- SrYAgSe3 (space group C2/m): r2SCAN+SOC (remark: doubtful: it includes the strain energy of another functional's geometry) formation energy per atom -1.75 eV/atom
- YSi (space group No. 11): PBEsol density of electronic states g(E) within roughly 0.4 eV on either side of the Fermi level 0.541 states/eV per atom
- Ba3Sc4O9 (space group No. 148), +1.5% biaxial strain parallel to (11-20): HSE06 computed bandgap 4.98 eV
- HgSe (space group No. 136): PBEsol+D3(BJ) formation energy per atom -0.09 eV/atom [lab value: HgSe (F-43m): formation enthalpy -43.3 kJ/mol]
- MgNi5 (space group No. 65): EAM (force field) bulk modulus K 120 GPa
- Cd2HgZn3Se6 (space group No. 156): vdW-DF-C09 formation energy per atom -0.47 eV/atom
- Mg2Zr2Cd (space group No. 139): MACE-MPA-0 (machine-learned potential) (remark: without LO-TO splitting) ω_max(Γ) 218 cm⁻¹
- NiPd2Zn (space group No. 225), using the NiAu2Zn cell parameters: PBEsol density of electronic states g(E) within roughly 0.2 eV on either side of the Fermi level 1.192 states/eV per atom, mean Fermi velocity ⟨v_F⟩ 1.729 10⁵ m/s, spin polarization near the Fermi level -70.82 %, largest atomic spin magnetic moment 0.561 Bohr magnetons, Drude plasma energy ħω_p averaged over directions 3.936 eV, direction-averaged ρλ 12.32 10⁻¹⁶ Ω m²
- Ti2CSi (space group No. 194), under biaxial strain of +1.5% in the (0001) plane, other dimensions fixed: HISS (remark: without LO-TO splitting) ω_max(Γ) 644 cm⁻¹
- MgZn2Te3 (space group Cmc21): DSH computed minimum direct band gap 2.999 eV
- Cd2ZnSeSTe (space group C2): r²SCAN cell volume per atom 27.5 Å³ per atom
- Rb2ZrCl6 (space group No. 148), +3.6% biaxial strain parallel to (11-20): r2SCAN+D3(BJ) cell volume per atom 30.0 Å³ per atom [lab value: unstrained Rb2ZrCl6 (Fm-3m): volume 29.29 Å³/atom (diffraction)]
- 3R β-CuCNS, uniaxial [11-20] strain of +1%: HSE06 computed minimum direct band gap 3.753 eV [lab value: CuCNS (rhombohedral beta-CuCNS, R3m): smallest direct gap 3.84 eV (film, UV-vis absorption)]
- V3GaC2 (space group P63/mmc): rVV10 formation energy per atom -0.50 eV/atom
- LuOH (space group No. 166): HSE06 computed bandgap 4.00 eV
- Hf2InS (space group No. 160): PBEsol Debye temperature (elastic) 267.8 K
- PtNiB2 (space group No. 31): vdW-DF2 density of electronic states g(E) within roughly 0.2 eV on either side of the Fermi level 0.424 states/eV per atom
- Cd2Zn2SeS3 (space group C2): r²SCAN computed minimum direct band gap 1.786 eV
- Sr2Mg2PdPtSi4 (space group No. 21), under biaxial strain of +2.25% in the (100) plane, other dimensions fixed: PBEsol density of electronic states g(E) within roughly 0.2 eV on either side of the Fermi level 0.335 states/eV per atom, E_strain 12.20 meV/atom, mean in-plane stress (negative in compression) 4.327 GPa
- Sn2CP4 (space group No. 41): PBEsol Debye temperature (elastic) 178.1 K
- Cu2Ga2Se3Te (space group No. 5): r²SCAN cell volume per atom 23.1 Å³ per atom
- LiRbKSb (space group F-43m): HSEsol computed minimum direct band gap 0.861 eV
- Mg4ZnS2Te3 (space group No. 160): HSE06 formation energy per atom -1.11 eV/atom
- GeSb2Se2Te2 (space group No. 166), +2% biaxial strain parallel to (10-10): PET-OMat-S (machine-learned potential) (remark: without LO-TO splitting) ω_max(Γ) 171 cm⁻¹